Simulation summary

Compound	Space group	Case	Theory	Remark	top zone-centre optical mode [cm-1]	observed
Be2Hg2STe3	Pmm2, orthorhombic	-1% isotropic strain within the (001) plane	vdW-DF2	without LO-TO splitting	447	-
Sc2CuAl	P4/mmm, tetragonal	-	DFT-HSE06	without LO-TO splitting	281	-
TaNbMn	Imma, orthorhombic	-	DFT-r2SCAN	without LO-TO splitting	354	-
AlScZr2	Pmm2, orthorhombic	-	DFT-PBEsol	without LO-TO splitting	272	-
ZrTiW	Imma, orthorhombic	-	DFT-PBEsol	without LO-TO splitting	320	-
PbSi3CGe3	Amm2, orthorhombic	-	DFT (LDA)	without LO-TO splitting	645	-
MgCdZn3Se5	R3m	-	DFT-r2SCAN	without LO-TO splitting	322	-
TaMo3Se7Te	P3m1	-	r2SCAN+D3(BJ)	without LO-TO splitting	346	-
BiNbO4	Cmc21, orthorhombic	-	DFT-r2SCAN	without LO-TO splitting	876	BiNbO4 (Pnna): highest zone-centre phonon = 894 cm⁻¹ (powder, Raman scattering at room temperature)
ZrAu2	I4/mmm, tetragonal	in the NbAu2 lattice	DFT-HSE06	without LO-TO splitting	205	-
Ag2ZnPbS4	I-4, tetragonal	-	DFT (LDA)	without LO-TO splitting	311	-
ZrTaSi	P4/nmm	-	PET-OMAD-S (machine-learned potential)	without LO-TO splitting	346	-
BeZn2Se3	P3m1, trigonal	1 GPa	PBEsol+U+D3(BJ)-ATM	without LO-TO splitting	540	BeZn2Se3 (alloy, F-43m) at ambient pressure: highest zone-centre phonon = 466 cm⁻¹ (Raman backscattering)
HfWS2Te2	P3m1, trigonal	-	r2SCAN+rVV10	without LO-TO splitting	367	-
In2Sb2S3Te3	R-3m, rhombohedral	-	r2SCAN+D3(BJ)	without LO-TO splitting	255	-
MnCo	Pm-3m, cubic	-	MACE-MPA-0 (machine-learned potential)	without LO-TO splitting	212	-
Hf2Pt2Se7Te	P3m1, trigonal	-	r2SCAN+rVV10	without LO-TO splitting	231	-
TaMoSiC3	P3m1, trigonal	-	optB88-vdW	without LO-TO splitting	705	-
PbHg4S4Se	R3m, rhombohedral	-	DFT-r2SCAN	without LO-TO splitting	248	-
BaSrCa2O2Se2	P3m1, trigonal	-	DFT-r2SCAN	without LO-TO splitting	553	-
MgCd2S2Te	P3m1	at 3 GPa	PET-OMAD-S (machine-learned potential)	without LO-TO splitting	322	-
ZnNbF6	P312	+1.6% biaxial strain in the (0001) plane	PET-OMAD-S (machine-learned potential)	without LO-TO splitting	593	-
PdAgZnIn	F-43m, cubic	-	HSE12	without LO-TO splitting	154	-
Mn	R-3m	-	DFT-r2SCAN	without LO-TO splitting	287	-
Ag3Mg2BiO6	C2/m, monoclinic	-	MACE-MPA-0 (machine-learned potential)	without LO-TO splitting	559	-
Ti3Ni2Ga	P4/mmm, tetragonal	-	DFT-r2SCAN	without LO-TO splitting	272	-
Cd4SnS3Se2	Imm2, orthorhombic	-	DFT-r2SCAN	without LO-TO splitting	241	-
Ni4AuGa3	P4/mmm, tetragonal	-	DFT-PBEsol	without LO-TO splitting	266	-
alpha-Bi2SeO5	-	-1.6% isotropic strain within the (100) plane	r2SCAN+D3(BJ)	without LO-TO splitting	823	-
BeCd2SSe2	P3m1, trigonal	-	DFT-PBEsol	without LO-TO splitting	352	-
GaVO4	I-4, tetragonal	2 GPa	DFT-HSE06	without LO-TO splitting	993	-
NiAlGe	F-43m, cubic	+2.4% uniaxial deformation along [110], cell otherwise fixed	DFT-r2SCAN	without LO-TO splitting	285	-